CrSi2 in Fm-3m, cubic by PW91 → net moment 0.96 μB per atom
Ga7As3Sb4 in Cm, monoclinic by r²SCAN+D4 (remark: doubtful: it includes the strain energy of another functional's geometry) → energy of formation -0.29 eV per atom
ZrSnO4 in Cmmm, orthorhombic by TASK → theoretical smallest direct gap 3.795 eV
Hf3CN2 in C2/m, monoclinic by r2SCAN meta-GGA → shortest distance from Hf to its first shell of neighbours 2.246 Å, longest distance from Hf to its first shell of neighbours 2.304 Å
rhombohedral BaTiO3, +2% uniaxial strain along [0001] by rigid-ion Morse (force field) (remark: doubtful) → energy relative to the unstrained cell 4.830 meV/atom, uniaxial stress, positive in tension 5.995 GPa
chalcopyrite CdSiAs2, +1.5% biaxial strain in the (001) plane by B3LYP → theoretical band gap 1.29 eV [expt.: unstrained CdSiAs2 (chalcopyrite, I-42d): band gap = 1.55 eV (at Γ)]
HgMn3S4 in P-3m1, at 1.5 GPa by DFT-LDA → density of states within about 0.2 eV of the Fermi level 0.648 states/eV per atom, spin polarisation near the Fermi level -2.19 %, largest spin moment on one atom 2.669 μB
cubic BAs in F-43m, +0.5% biaxial strain in the (001) plane by SCAN → volume 13.7 Å³ per atom [expt.: unstrained BAs (F-43m): volume = 13.63 Å³/atom (diffraction)]
Zn4GeSiO8 in I-4, +1.5% uniaxial strain along [001] by rigid-ion Morse (force field) → energy relative to the unstrained cell 0.511 meV/atom, uniaxial stress, positive in tension 0.936 GPa
MgSnSTe in P4/mmm, tetragonal, at 0.5 GPa by DFT (PBEsol) → density of states within about 0.2 eV of the Fermi level 0.096 states/eV per atom
Mo2SSe3 in Imm2, orthorhombic, +2% biaxial strain in the (010) plane by r²SCAN+D3(BJ) → volume 20.5 Å³ per atom
Mn2PtGa in Pmmm, orthorhombic by DFT (PBEsol) → net moment 0.00 μB per atom
AlNO4 in P3_121, trigonal by DFT (PBEsol) → mean electron mass 0.56 electron masses
Ba2SrZr3O9 in P4/mmm, tetragonal by PBEsol+U (remark: doubtful) → hole mass (harmonic mean over directions) 1.664 m_e
InBSbAs in P3m1, trigonal by PET-OMat-S (machine-learned potential) → energy of formation 0.16 eV per atom
Al2B2N3P in P3m1, trigonal by TPSS → density of states within about 0.4 eV of the Fermi level 0.129 states/eV per atom
TaWO4 in Cmmm by r²SCAN+rVV10 → theoretical band gap 0.00 eV
ZrVMn in Imma, orthorhombic, on the lattice of ZrNbMn by DFT (PBE) (remark: doubtful) → mean distance to the nearest neighbour 2.719 Å, mean distance from the V site to its 12 nearest neighbours 2.870 Å
Sn8S3Se3Te2 in Pm, monoclinic, -3% uniaxial strain along [100] by HSE06@PBE → theoretical smallest direct gap 0.800 eV
zinc-blende HfC in F-43m, cubic by PET-OMat-S+D3(BJ) (machine-learned potential) → volume 15.6 Å³ per atom
MoS2, 2D slab, on the lattice of MoSe2 by HSE06@PBE (remark: doubtful: the step to a band edge, which was taken from another method's bands, may not hold here) → theoretical smallest direct gap 1.956 eV
wurtzite BP by HSE06 hybrid DFT → theoretical band gap 1.70 eV [expt.: BP (phase not stated): band gap = 2.1 eV (indirect, approximate)]
Pb2ZrTiO6 in Pmm2, orthorhombic by WC → theoretical band gap 2.25 eV
MgCu2ZnO4 in Pm, monoclinic by DFT (PBEsol) → net moment 0.07 μB per atom
AuAgCd2 in Fm-3m, cubic by optB88-vdW → density of states within about 0.2 eV of the Fermi level 0.257 states/eV per atom, mean Fermi velocity 14.46 10⁵ m/s
CdMnTe2 in Cm, monoclinic, +2.25% shear strain between [100] and [010] by DFT (PBEsol) (remark: doubtful: the k-points may have missed a band edge, or a crossing of bands) → hole mass (harmonic mean over directions) 0.499 m_e
HfZrNb2N4 in Pmm2, orthorhombic by DFT-LDA → density of states within about 0.2 eV of the Fermi level 0.437 states/eV per atom
Ge2SbGaTe5 in P3m1, trigonal, -1.5% biaxial strain in the (0001) plane by DFT-LDA (remark: doubtful) → density of states within about 0.2 eV of the Fermi level 0.329 states/eV per atom, energy relative to the unstrained cell 3.130 meV/atom
sulvanite Cu3NbS4, -1% uniaxial strain along [001] by DFT (PBEsol) → density 4.292 g/cm³, mean distance to the nearest neighbour 2.316 Å, shortest distance from S to its first shell of neighbours 2.306 Å, longest distance from S to its first shell of neighbours 2.335 Å, mean transverse strain 0.129 %
PtNi5 in C2/m, monoclinic by PBE+rVV10L → density of states at the Fermi level 1.673 states/eV per atom, spin polarisation near the Fermi level -79.74 %, largest spin moment on one atom 0.698 μB
SnGeSeTe in Pm, monoclinic, +1.6% uniaxial strain along [010] by rev-vdW-DF2 → energy relative to the unstrained cell 0.916 meV/atom, uniaxial stress, positive in tension 0.670 GPa
Pb5C4Ge in R3m by r2SCAN meta-GGA → density of states within about 0.2 eV of the Fermi level 0.181 states/eV per atom